DFT results

Calculations on GaAl4AsSb4 (space group R3m, rhombohedral) (+3% biaxial strain in the (0001) plane) with DFT (r2SCAN) yield a lowest optical phonon frequency at Γ (imaginary shown as negative) of 40.18 cm⁻¹.
With DFT-PBEsol, we obtain for Zn3S2Te (space group I-4m2, tetragonal) (-1.5% uniaxial strain along [001]) (remark: without LO-TO splitting) a highest-frequency Γ mode without LO–TO splitting of 302 cm⁻¹.
Calculations on Nb5Cr (space group Cmmm, orthorhombic) (at 15 GPa) with PET-OMat-S (machine-learned potential) yield a cell volume per atom of 16.0 Å3/atom.
With DFT (r2SCAN), we obtain for Zr3GeO8 (space group P-43m, cubic) (on the lattice of Zr3SnO8) a mean nearest-neighbour distance of 1.979 Å and a mean distance d_avg of the 4 nearest atoms from the Ge site of 1.794 Å.
With DFT (r2SCAN), we obtain for Be4SeO3 (space group P-43m, cubic) an electron band mass of 0.44 m₀.
With HSEsol, we obtain for HIrS2 (space group R3m) a calculated band gap of 2.44 eV.
With vdW-DF-cx, we obtain for SrPdIrGe2 (space group I-4m2, tetragonal) a near-Fermi-level density of states (DOS, window half-width ≈ 0.2 eV) of 0.572 states/eV per atom.
Calculations on HfAl2Si (space group Cmcm, orthorhombic) with SCAN yield a near-Fermi-level density of states (DOS, window half-width ≈ 0.2 eV) of 0.253 states/eV per atom.
Calculations on PtAg (space group Fddd, orthorhombic) with EAM (force field) yield a highest Gamma-point phonon wavenumber of the calculated cell of 203.7 cm⁻¹.
Calculations on Ga4N2PAs (space group P-42m) with DFT-PBEsol (remark: without LO-TO splitting) yield a highest-frequency Γ mode without LO–TO splitting of 474 cm⁻¹.
Calculations on ordered Mg0.75Hg0.25Se (space group P-43m, cubic) with DFT-PBEsol yield an E_form of -0.95 eV per atom.
Calculations on Mg2Rh (space group I4/mcm) with DFT-PBEsol yield an electron-phonon resistivity at 300 K of 6.3 μΩ cm.
Calculations on Cd2Si (space group Fm-3m) with HISS yield a bulk modulus K of 64 GPa.
With DFT-PBEsol, we obtain for CuAg3 (space group Pm-3m) an isotropically averaged Drude plasma energy of 8.479 eV, a direction-averaged resistivity scaling figure of merit (ρ_0λ) of 8.620 10⁻¹⁶ Ω m², a ν (Hill average) of 0.361, a longitudinal sound speed in the polycrystalline material of 4.157 km/s, a transverse acoustic velocity v_T in polycrystalline form of 1.936 km/s and a Debye temperature (elastic) of 260.9 K.
With hybrid DFT (HSE06), we obtain for MgSc2O4 (space group Cmcm, orthorhombic) a calculated band gap of 4.60 eV.
Calculations on ordered Zn0.5Cd0.5O (space group P4/mmm, tetragonal) (+1.2% uniaxial strain along [001]) with DFT (r2SCAN) (remark: without LO-TO splitting) yield a highest-frequency Γ mode without LO–TO splitting of 467 cm⁻¹.
Calculations on Ce4Mn4SiGe3 (space group I4mm, tetragonal) (at 15 GPa) with DFT (r2SCAN) (remark: without LO-TO splitting) yield a highest-frequency Γ mode without LO–TO splitting of 403 cm⁻¹.
Calculations on MgBeSn2As4 (space group I-4, tetragonal) with DFT (r2SCAN) (remark: without LO-TO splitting) yield a highest-frequency Γ mode without LO–TO splitting of 480 cm⁻¹.
With hybrid DFT (HSE06), we obtain for Na2BaSrSb2 (space group P-4m2, tetragonal) (on the lattice of Na2BaSrAs2) (remark: without LO-TO splitting) a highest-frequency Γ mode without LO–TO splitting of 192 cm⁻¹.
With DFT-PBEsol, we obtain for TaIrPtZn (space group I-4m2, tetragonal) a near-Fermi-level density of states (DOS, window half-width ≈ 0.2 eV) of 0.264 states/eV per atom, an average v_F of 3.327 10⁵ m/s, a shear modulus (VRH average) of 94.06 GPa, a Young's modulus E in the Hill approximation of 252.2 GPa, a C11 of 321.6 GPa and a C12 of 245.8 GPa.
With DFT (r2SCAN), we obtain for HfTiNi2W2 (space group Imm2) a cell volume per atom of 15.3 Å3/atom.
With hybrid DFT (HSE06), we obtain for ScZrRuPt (space group F-43m, cubic) a cell volume per atom of 17.4 Å3/atom.
Calculations on AsTe2 (space group C2/m, monoclinic) (on the lattice of SbTe2) with PET-OMAD-S+D3(BJ) (machine-learned potential) (remark: without LO-TO splitting) yield a highest-frequency Γ mode without LO–TO splitting of 195 cm⁻¹.
With hybrid DFT (HSE06), we obtain for CaAg3Zn2 (space group P6/mmm, hexagonal) a near-Fermi-level density of states (DOS, window half-width ≈ 0.2 eV) of 0.298 states/eV per atom.
Calculations on CaPt2B2C (space group I4/mmm, tetragonal) (on the lattice of SrPt2B2C) with DFT-PBEsol yield a bulk resistivity × MFP, c direction of 27.14 10⁻¹⁶ Ω m².
Calculations on ZrMo3CN3 (space group Amm2) with DFT-PBEsol yield a near-Fermi-level density of states (DOS, window half-width ≈ 0.2 eV) of 0.519 states/eV per atom, a shear modulus (VRH average) of 106.7 GPa, a Young's modulus E in the Hill approximation of 286.7 GPa, a ν (Hill average) of 0.344, a longitudinal sound speed in the polycrystalline material of 7.211 km/s and a transverse acoustic velocity v_T in polycrystalline form of 3.519 km/s.
With DFT-PBEsol, we obtain for HfSe (space group P63/mmc) a basal-plane ρλ of 23.84 10⁻¹⁶ Ω m², a bulk resistivity × MFP, c direction of 27.39 10⁻¹⁶ Ω m² and a total energy with respect to the P-6m2 structure of 91.49 meV/atom.
With MACE-MPA-0 (machine-learned potential), we obtain for RbLiCdO2 (space group C2/m) (+3% biaxial strain in the (001) plane) a cell volume per atom of 17.8 Å3/atom.
Calculations on GaAl4Sb3As2 (space group R3m, rhombohedral) with MACE-MPA-0 (machine-learned potential) yield a bulk modulus K of 56 GPa.
Calculations on Sr2V2O7 (space group C2/m, monoclinic) with r2SCAN-L (remark: doubtful) yield an electron band mass of 2.41 m₀.
Measurements on MgO2 (Pa-3) find an optical gap of 4.41 eV (nanostructure, UV-Vis absorption). Calculations on pyrite-type MgO2 (-2% biaxial strain in the (001) plane) with M11 yield a calculated E_g (direct) of 12.41 eV.
Calculations on ilmenite-type ZnGeO3 (space group R-3, rhombohedral) with optB88-vdW yield a cell volume per atom of 10.4 Å3/atom.